Simulation summary

Crystal & Symmetry & Case & Method & Remark & Result & measured \\
\hline
W2VSnSe8 & P3m1 & on the lattice of W2VSnS8 & LDA & - & density of states within about 0.4 eV of the Fermi level 0.469 states/eV per atom & - \\
Y2BiO2 & I4/mmm & - & PBEsol & - & elastic constant C33 114.9 GPa; elastic constant C44 24.78 GPa; Poisson's ratio (Hill average) 0.285; longitudinal speed of sound in a polycrystal 4.220 km/s; transverse speed of sound in a polycrystal 2.314 km/s; elastic Debye temperature 284.7 K & Debye temperature 256 K (polycrystal, calorimetric, nominal x = 1.6 sample, low-temperature fit, specific heat) \\
WNb2S6 & P-6m2 & at 2 GPa & GFN1-xTB (tight binding) & doubtful: it relaxed to a cell whose proportions differ from the given one's by over 8% & volume 16.2 Å³ per atom & - \\
Ba1 In2 & Imma & - & r²SCAN+rVV10 & - & density of states within about 0.4 eV of the Fermi level 0.252 states/eV per atom & - \\
La1 Li2 Na1 P2 & P$\bar{3}$m1 & - & vdW-DF2 & - & calculated smallest direct gap 1.327 eV & - \\
Se4 Ti1 W1 & P2/m & - & revTPSS & - & density of states within about 0.2 eV of the Fermi level 0.557 states/eV per atom & - \\
Ag1 Ir4 Ni2 & Imm2 & - & PET-OMat-S (machine-learned potential) & - & shear modulus (Hill average) 103.0 GPa; Young's modulus (Hill average) 267.2 GPa; Poisson's ratio (Hill average) 0.298; longitudinal speed of sound in a polycrystal 4.607 km/s; transverse speed of sound in a polycrystal 2.472 km/s; elastic Debye temperature 341.0 K & - \\
Al1 Co1 Nb1 Pt1 & F$\bar{4}$3m & - & PBEsol & - & calculated band gap 0.00 eV & - \\
C15 ZrMo$_2$ & Fd$\bar{3}$m & - & r2SCAN & - & Poisson's ratio (Hill average) 0.362; longitudinal speed of sound in a polycrystal 5.688 km/s; transverse speed of sound in a polycrystal 2.647 km/s; elastic Debye temperature 336.8 K & longitudinal speed of sound 5733 m/s (C15 Laves, polycrystal, sample with 5% Mo, 0.7% porosity, ultrasonic pulse-echo), transverse speed of sound 2.76 km/s (on a polycrystal) \\
Ge5 Se1 Sn1 Te5 & Cm & +1.5% uniaxial strain along [001] & PBEsol & - & energy relative to the unstrained cell 1.157 meV/atom; uniaxial stress, positive in tension 0.966 GPa & - \\
Bi1 Cd2 O6 Sc1 & R3 & - & SevenNet-0 (machine-learned potential) & - & bulk modulus 132 GPa & - \\
barium platinate & P6$_3$/mmc & - & HSE06 & - & density 8.269 g/cm³; mean distance to the nearest neighbour 2.182 Å; lattice constant a 5.681 Å; lattice constant c 5.466 Å; mean distance from the Pt site to its 6 nearest neighbours 2.017 Å & - \\
beta-TeO2 & Pbca & +0.8% uniaxial strain along [001] & rev-vdW-DF2 & - & mean electron mass 0.51 electron masses & - \\
Ga1 In5 P3 Sb3 & P3m1 & - & MACE-MPA-0 (machine-learned potential) & - & shear modulus (Hill average) 18.75 GPa; Young's modulus (Hill average) 49.86 GPa; elastic constant C11 77.57 GPa; elastic constant C12 34.46 GPa; elastic constant C13 31.65 GPa; elastic constant C33 88.95 GPa & - \\
Ti3Cu & Pm-3m & - & PBEsol & - & lowest optical phonon at the zone centre (negative if imaginary) 149.9 cm⁻¹ & - \\
Ag2 Ga1 Pd1 Sc4 & R$\bar{3}$m & - & MACE-MPA-0 (machine-learned potential) & - & elastic constant C44 30.10 GPa; Poisson's ratio (Hill average) 0.303; longitudinal speed of sound in a polycrystal 4.397 km/s; transverse speed of sound in a polycrystal 2.338 km/s; elastic Debye temperature 288.8 K & - \\
CoCu11 & C2/m & +1.5% biaxial strain in the (010) plane & HSE06 & - & calculated band gap 0.00 eV & - \\
As3 B4 Ga1 P2 & R3m & - & PET-OMat-S (machine-learned potential) & - & elastic constant C44 64.40 GPa; Poisson's ratio (Hill average) 0.240; Vickers hardness (empirical estimate) 10.85 GPa; longitudinal speed of sound in a polycrystal 6.799 km/s; transverse speed of sound in a polycrystal 3.974 km/s; elastic Debye temperature 537.0 K & - \\
Mg3 Pb3 S1 Se5 & P3m1 & - & rSCAN & - & calculated band gap 0.80 eV & - \\
C4H5NO4Se & P-1 & +1.6% uniaxial strain along [010] & DD-PBE0 & - & calculated band gap 5.61 eV & - \\
Br2 I1 Li1 & P6$_3$/mmc & - & PBEsol & - & energy of formation -0.96 eV per atom & - \\
Rb1 Rh1 S2 & R$\bar{3}$m & - & PBEsol & - & shear modulus (Hill average) 39.24 GPa; Young's modulus (Hill average) 99.69 GPa; elastic constant C11 154.2 GPa; elastic constant C12 47.34 GPa; elastic constant C13 43.57 GPa & - \\
Ge1 S1 Se1 & Ima2 & on the lattice of SiSSe & rVV10 & - & mean electron mass 0.48 electron masses & - \\
Co5 Mo1 Ru1 Ta1 & Pmm2 & - & SevenNet-0 (machine-learned potential) & without LO-TO splitting & top optical phonon 208 cm⁻¹ & - \\
As1 Ga1 In3 N3 & P3m1 & - & PET-MAD-S 1.6 (machine-learned potential) & - & shear modulus (Hill average) 35.37 GPa; Young's modulus (Hill average) 95.73 GPa; elastic constant C11 144.7 GPa; elastic constant C12 83.43 GPa; elastic constant C13 81.21 GPa; elastic constant C33 209.6 GPa & - \\
NaMnO2 & P-1 & - & PBEsol & - & elastic Debye temperature 566.5 K & - \\
TiIrGe & P-6m2 & - & PET-OMat-S (machine-learned potential) & - & shear modulus (Hill average) 66.14 GPa; Young's modulus (Hill average) 177.1 GPa; elastic constant C11 335.8 GPa; elastic constant C12 212.6 GPa; elastic constant C13 76.94 GPa; elastic constant C33 283.9 GPa & - \\
Al2 Mn2 Si1 & P$\bar{3}$m1 & - & SCAN & - & density of states within about 0.2 eV of the Fermi level 0.560 states/eV per atom; spin polarisation near the Fermi level -54.98 %; largest spin moment on one atom 2.538 μB & - \\
Cd3 S1 Te2 & P3m1 & - & M06-SX & - & calculated smallest direct gap 1.012 eV & - \\
Cd4 Ge1 O8 Si1 & P2/m & +2.4% biaxial strain in the (010) plane & HSE06 & - & volume 11.6 Å³ per atom & - \\
N1 O2 Pb1 Ta1 & P4/mmm & on the lattice of BaTaNO2 & r2SCAN & - & calculated band gap 0.90 eV & - \\
Hf5 Pd1 & Cmmm & +1% uniaxial strain along [100], other dimensions held & r2SCAN & - & density of states within about 0.2 eV of the Fermi level 1.133 states/eV per atom; energy relative to the unstrained cell 1.296 meV/atom; uniaxial stress, positive in tension 1.964 GPa & - \\